First-principles data

Crystal  Symmetry  Case  Theory  Result  experimental value
AgSn2Sb  R3m  -  rev-vdW-DF2  density of states within about 0.2 eV of the Fermi level 0.496 states/eV per atom; mean Fermi velocity 8.329 10⁵ m/s  -
orthorhombic CaY<sub>3</sub>  Pmm2, No. 25  -  DFT-PBEsol  density of states within about 0.2 eV of the Fermi level 1.902 states/eV per atom; mean Fermi velocity 2.042 10⁵ m/s; Drude plasma energy (mean over directions) 3.006 eV; resistivity times mean free path, ρλ (mean over directions) 13.48 10⁻¹⁶ Ω m²; energy relative to the P-6m2 structure 38.63 meV/atom  -
orthorhombic AgCo<sub>2</sub>Zr<sub>2</sub>  Immm, No. 71  -1.5% (001) biaxial strain  DFT-PBEsol  density of states within about 0.2 eV of the Fermi level 0.900 states/eV per atom; largest spin moment on one atom 0.000 μB; energy relative to the unstrained cell 5.039 meV/atom; mean in-plane stress, positive in tension -3.617 GPa; spin polarisation near the Fermi level -1.42 %  -
orthorhombic Ba<sub>2</sub>Bi<sub>3</sub>  Immm, No. 71  (001)-plane biaxial strain: +2%, cell clamped out of plane  DFT-r2SCAN  density of states within about 0.2 eV of the Fermi level 0.468 states/eV per atom; energy relative to the unstrained cell 8.445 meV/atom; mean in-plane stress, positive in tension 1.624 GPa  -
tetragonal HfMoTaW  P4mm, No. 99  lattice parameters set to TaNbWMo values  r²SCAN+SOC  density of states within about 0.2 eV of the Fermi level 1.100 states/eV per atom; mean Fermi velocity 4.943 10⁵ m/s  -
tetragonal CoNbRuSi<sub>2</sub>  I-4m2, No. 119  -  TM  density of states within about 0.2 eV of the Fermi level 0.587 states/eV per atom  -
tetragonal CuGeTi<sub>2</sub>  P4/mmm, No. 123  +1% (001) biaxial strain  LDA (VWN)  density of states within about 0.2 eV of the Fermi level 1.022 states/eV per atom; mean Fermi velocity 2.438 10⁵ m/s  -
tetragonal LaN<sub>2</sub>Rh<sub>2</sub>Sr  P-4m2, No. 115  -  r²SCAN+SOC  density of states within about 0.2 eV of the Fermi level 0.330 states/eV per atom  -
Hf2RuRh  Fm-3m  -  SCAN  density of states within about 0.2 eV of the Fermi level 0.738 states/eV per atom; mean Fermi velocity 4.343 10⁵ m/s  -
tetragonal Si<sub>2</sub>TiZr<sub>2</sub>  P4/mbm, No. 127  lattice parameters set to TiTa<sub>2</sub>Si<sub>2</sub> values  DFT-HSE06  density of states within about 0.2 eV of the Fermi level 0.662 states/eV per atom  -
MoSi2-type Ti<sub>2</sub>Zn  I4/mmm, No. 139  -  DFT (LDA)  density of states within about 0.2 eV of the Fermi level 1.006 states/eV per atom; mean Fermi velocity 2.698 10⁵ m/s  -
trigonal CaMn<sub>2</sub>P<sub>2</sub>  P-3m1, No. 164  -  r²SCAN+SOC  density of states within about 0.2 eV of the Fermi level 0.665 states/eV per atom; largest spin moment on one atom 3.025 μB; largest orbital moment on one atom, in size 0.006 μB  ordered moment 4.2 μB (for Mn, give or take 0.5, at a low temperature, by neutron diffraction, on a single crystal)